MgZn2Se3 (space group Cmc21), temperature: 300 by r2SCAN meta-GGA → largest eigenvalue of κ_lat (r2SCAN, phonon BTE, T = 300 K) 12.73 W m⁻¹ K⁻¹, isotopically pure average lattice thermal conductivity at 300 K (r2SCAN, BTE) 12.19 W m⁻¹ K⁻¹, r2SCAN BTE 4ph share of heat-carrying phonon scattering at T = 300 K 14.7 %, phonon MFP at 50% of cumulative κL at 300 K from the Boltzmann transport equation with r2SCAN 147.4 nm, κ_lat along the a axis at 300 K from the phonon Boltzmann equation in r2SCAN 10.46 W m⁻¹ K⁻¹, BTE-calculated b-direction phonon thermal conductivity κph at 300 K in r2SCAN 11.92 W m⁻¹ K⁻¹; vs lab value: MgZn2Se3 (alloy, P63mc): thermal conductivity 2.287 W/(m K) (295 K, photopyroelectric calorimetry)
pyrite-type CdO2 by r2SCAN meta-GGA → largest eigenvalue of κ_lat (r2SCAN, phonon BTE, T = 300 K) 9.78 W m⁻¹ K⁻¹, r2SCAN isotope effect P = (κ_pure − κ_nat)/κ_nat on the lattice thermal conductivity at 300 K 1.8 %
Cu2BeGeS4 (space group I-42m) by r2SCAN meta-GGA → largest eigenvalue of κ_lat (r2SCAN, phonon BTE, T = 300 K) 9.48 W m⁻¹ K⁻¹, r2SCAN isotope effect P = (κ_pure − κ_nat)/κ_nat on the lattice thermal conductivity at 300 K 1.48 %
CsLaTe2 (space group R-3m) by r2SCAN+rVV10 → largest eigenvalue of κ_lat (r2SCAN, phonon BTE, T = 300 K) 2.08 W m⁻¹ K⁻¹
Lu3AlO6 (space group R-3) by r2SCAN meta-GGA → largest eigenvalue of κ_lat (r2SCAN, phonon BTE, T = 300 K) 11.96 W m⁻¹ K⁻¹
InGeTe (space group R-3m), temperature: 300, grain: 1 by r2SCAN+rVV10 (remark: without scattering by electrons) → largest eigenvalue of κ_lat (r2SCAN, phonon BTE, T = 300 K) 13.42 W m⁻¹ K⁻¹, isotopically pure average lattice thermal conductivity at 300 K (r2SCAN, BTE) 10.04 W m⁻¹ K⁻¹, κ_lat along the a axis at 300 K from the phonon Boltzmann equation in r2SCAN 13.42 W m⁻¹ K⁻¹, BTE-calculated b-direction phonon thermal conductivity κph at 300 K in r2SCAN 13.42 W m⁻¹ K⁻¹
CsK2SnTe3 (space group P21/c) by r2SCAN+rVV10 → largest eigenvalue of κ_lat (r2SCAN, phonon BTE, T = 300 K) 0.25 W m⁻¹ K⁻¹
NaBaP (space group P-62m) by r2SCAN meta-GGA → largest eigenvalue of κ_lat (r2SCAN, phonon BTE, T = 300 K) 2.50 W m⁻¹ K⁻¹
Mg3ZnTe4 (space group I-42m), temperature: 300 by r2SCAN meta-GGA → largest eigenvalue of κ_lat (r2SCAN, phonon BTE, T = 300 K) 12.15 W m⁻¹ K⁻¹, isotopically pure average lattice thermal conductivity at 300 K (r2SCAN, BTE) 12.50 W m⁻¹ K⁻¹, r2SCAN BTE 4ph share of heat-carrying phonon scattering at T = 300 K 17.5 %, phonon MFP at 50% of cumulative κL at 300 K from the Boltzmann transport equation with r2SCAN 235.8 nm, κ_lat along the a axis at 300 K from the phonon Boltzmann equation in r2SCAN 12.15 W m⁻¹ K⁻¹, BTE-calculated b-direction phonon thermal conductivity κph at 300 K in r2SCAN 12.15 W m⁻¹ K⁻¹
AgCd2AlTe4 (space group I-4), temperature: 300 by r2SCAN meta-GGA → largest eigenvalue of κ_lat (r2SCAN, phonon BTE, T = 300 K) 2.29 W m⁻¹ K⁻¹, isotopically pure average lattice thermal conductivity at 300 K (r2SCAN, BTE) 2.21 W m⁻¹ K⁻¹, r2SCAN BTE 4ph share of heat-carrying phonon scattering at T = 300 K 23.4 %, phonon MFP at 50% of cumulative κL at 300 K from the Boltzmann transport equation with r2SCAN 119.9 nm, κ_lat along the a axis at 300 K from the phonon Boltzmann equation in r2SCAN 2.29 W m⁻¹ K⁻¹, BTE-calculated b-direction phonon thermal conductivity κph at 300 K in r2SCAN 2.29 W m⁻¹ K⁻¹
LaScGe2O7 (space group C2) by r2SCAN meta-GGA → largest eigenvalue of κ_lat (r2SCAN, phonon BTE, T = 300 K) 4.75 W m⁻¹ K⁻¹
Cd5TeS4 (space group I-4), temperature: 300 by r2SCAN+rVV10 → largest eigenvalue of κ_lat (r2SCAN, phonon BTE, T = 300 K) 5.00 W m⁻¹ K⁻¹, isotopically pure average lattice thermal conductivity at 300 K (r2SCAN, BTE) 4.79 W m⁻¹ K⁻¹, r2SCAN BTE 4ph share of heat-carrying phonon scattering at T = 300 K 21.8 %, phonon MFP at 50% of cumulative κL at 300 K from the Boltzmann transport equation with r2SCAN 145.0 nm, κ_lat along the a axis at 300 K from the phonon Boltzmann equation in r2SCAN 5.00 W m⁻¹ K⁻¹, BTE-calculated b-direction phonon thermal conductivity κph at 300 K in r2SCAN 5.00 W m⁻¹ K⁻¹
KTlO2 (space group P63/mmc) by r2SCAN meta-GGA → largest eigenvalue of κ_lat (r2SCAN, phonon BTE, T = 300 K) 5.09 W m⁻¹ K⁻¹
Mg5CdO6 (space group C2/m) by r2SCAN meta-GGA → largest eigenvalue of κ_lat (r2SCAN, phonon BTE, T = 300 K) 10.03 W m⁻¹ K⁻¹
Ga2SiSe (space group I-42d) by r2SCAN meta-GGA → largest eigenvalue of κ_lat (r2SCAN, phonon BTE, T = 300 K) 11.82 W m⁻¹ K⁻¹
NaSb (space group P21/c) by r2SCAN meta-GGA → largest eigenvalue of κ_lat (r2SCAN, phonon BTE, T = 300 K) 1.04 W m⁻¹ K⁻¹